First-principles data

Task: estimate the r2SCAN result for Ba$_3$SnS$_5$ (#130).
Answer: volume 29.3 Å³/atom

Q: What does r2SCAN+rVV10 give for Tb3Mg2B4 (P-3m1) (remark: 4f moments left out)?
A: The net magnetic moment is 0.00 μB/atom.

Task: estimate the r2SCAN+rVV10 result for Ba$_7$LaO$_8$ (#225).
Answer: formation energy -2.88 eV/atom

Task: estimate the r2SCAN result for Li$_{21}$Pd$_{16}$H$_{21}$ (#139).
Answer: elongation of the equilibrium shape 1, flatness of the equilibrium shape 2.28, share of the equilibrium shape on its main form of face 54 %, mean surface energy of the equilibrium shape 0.55 J/m², formation energy of a 5 nm particle -0.370 eV per atom and sphericity of the equilibrium shape 0.76

Q: What does r2SCAN give for the (01-12) surface of Hf$_2$W$_3$Al (#166)?
A: The surface energy is 2.65 J/m2.

Q: What does PBEsol give for Hf3InB5 (P-6m2)?
A: The mean surface energy of the equilibrium shape is 1.08 J/m², the share of the equilibrium shape on its main form of face is 73 % and the elongation of the equilibrium shape is 1.

Task: estimate the r2SCAN result for Gd$_8$Y$_4$Al$_{17}$Si$_3$O$_{45}$N$_3$ (#1).
Answer: shear modulus 111 GPa and Young's modulus 277 GPa

Q: What does PBEsol give for Sr$_3$NTe (#221)?
A: The bulk modulus is 42 GPa.

Q: What does r2SCAN+rVV10 give for Mg$_3$Ni$_2$Sn (#227)?
A: The net magnetic moment is 0.00 μB/atom.

Task: estimate the r2SCAN+U result for rock-salt NiO.
Answer: shear modulus 108 GPa and Young's modulus 277 GPa
In experiments on NiO (Fm-3m), the shear modulus is 90.77 GPa (single crystal, 298 K) and the Young's modulus is 231.9 GPa (single crystal, 298 K).

Task: estimate the r2SCAN result for the (210) surface of Co$_2$MnGe (#225).
Answer: surface energy 2.20 J/m2

Task: estimate the RPA on RPBE's orbitals, for r2SCAN's lowest face result for MgCo$_3$B$_2$ (#191).
Answer: surface energy by the RPA 2.47 J/m²

Q: What does r2SCAN give for the (001) surface of ZrCo$_2$Si$_2$ (#139) (no spin)?
A: The surface energy is 2.18 J/m2.

Q: What does r2SCAN give for Li$_2$ScSiN$_3$ (#12) (no spin)?
A: The formation energy is -1.23 eV/atom.

Q: What does HSE06 give for ordered Ge$_{0.5}$Si$_{0.5}$O$_2$ (#152)?
A: The calculated least direct gap is 6.59 eV, the density is 3.39 g/cm³ and the energy above competing phases is 21 meV/atom.

Q: What does BEEF-vdW, on RPBE's structures give for the (001) surface of Hf$_2$SiAs$_3$ (#115) (slab: large)?
A: The adsorption energy of H by BEEF-vdW is -0.30 eV.

Task: estimate the r2SCAN result for a neutral nitrogen vacancy defect in TaRe$_4$N$_3$ (#187) (N-rich).
Answer: formation energy -0.19 eV

Task: estimate the HSE06 result for α-SrHPO$_4$ (carriers: electrons).
Answer: electron mass in HSE06, in the lightest direction 0.47 mₑ, electron mass in HSE06, in the heaviest direction 0.51 mₑ, assured density-of-states mass of the electrons in HSE06 0.49 mₑ, complexity factor of the electrons in HSE06 1, assured complexity factor of the electrons in HSE06 1 and least vertical distance from the electrons' band to the next, near its edge, in HSE06 1.62 eV

Q: What does r2SCANh give for Cu$_{24}$As$_7$S$_{32}$At (#111)?
A: The calculated band gap is 0.73 eV.

Q: What does r2SCAN+rVV10 give for the (010) surface of GdAg12Cd11Ga12AsTe35 (Cm)?
A: The surface energy is 0.34 J/m2.

Q: What does a learned potential, in random cells that it relaxed and DFT didn't give for CaAgTlIn (#51) (pair: In Tl)?
A: The ordering energy by a learned potential, in cells that it relaxed and DFT didn't is 0.0 meV per atom.

Q: What does HSE06 give for NaZn3GaS5 (P212121)?
A: The calculated band gap is 3.39 eV.

Task: estimate the r2SCAN+rVV10 result for the (0001) surface of hexagonal MoTe$_2$.
Answer: surface energy 0.19 J/m2

Q: What does r2SCAN give for MnIr$_2$Al$_4$ (#71)?
A: The net magnetic moment is 0.00 μB/atom.

Task: estimate the r2SCAN+rVV10 result for Mg$_2$Sc$_2$Te$_5$ (#194).
Answer: density 5.07 g/cm³, energy above competing phases 35 meV/atom and cohesive energy 3.95 eV/atom

Task: estimate the r2SCAN+rVV10 result for the (331) surface of RhPdIn$_2$ (#225).
Answer: surface energy 1.34 J/m2

Q: What does r2SCAN+rVV10 give for IrN$_3$F$_3$ (#19)?
A: The bulk modulus is 21 GPa.

Task: estimate the r2SCAN result for Ac$_4$Sb$_3$F$_3$ (#166).
Answer: formation energy -2.64 eV/atom

Task: estimate the r2SCAN result for Pd7B4 (C2/c).
Answer: formation energy -0.19 eV/atom

Task: estimate the r2SCAN result for CsMg$_3$PTe$_2$ (#131).
Answer: bulk modulus 33 GPa

Q: What does r2SCANh give for AgWO$_3$ (#221)?
A: The calculated band gap is 0.00 eV.

Q: What does r2SCAN+rVV10 give for RbKNa$_2$Bi$_2$Si$_2$O$_7$(CO$_3$)$_2$ (#3)?
A: The formation energy is -2.10 eV/atom.